First-principles data

BaK$_{6}$Br$_{8}$ in Fm$\bar{3}$m, No. 225 was studied in hybrid DFT (HSE06), where its calculated band-gap energy equals 5.8 eV.
In4Te3 in Pnnm (start: r²SCAN) was studied in GW (G0W0 from r2SCAN), where its calculated band-gap energy equals 0.6 eV. When it is measured, the band gap is 0.48 eV.
ScBiO$_{3}$ in C2/c, No. 15 was studied in DD-r2SCANH with spin-orbit coupling, where its calculated band-gap energy equals 4.2 eV.
CoYSi in P4/nmm, No. 129 was studied in DFT (r2SCAN), where its calculated band-gap energy equals 0.0 eV.
α-GeTe in R3m, No. 160 was studied in hybrid DFT (HSE06), where its calculated band-gap energy equals 0.7 eV. Measurements on it find an optical gap of 0.5 eV.
InHg$_{2}$CuSe$_{4}$ in Pmn2$_{1}$, No. 31 was studied in hybrid DFT (HSE06), where its calculated band-gap energy equals 0.3 eV.
Within DD-r2SCANH, scheelite VScO$_{4}$ is found to have a calculated band-gap energy of 4.4 eV. In the lab, VScO4 (I41/amd) shows an optical gap of 3.49 eV (77 K, lowest band of the luminescence excitation spectrum).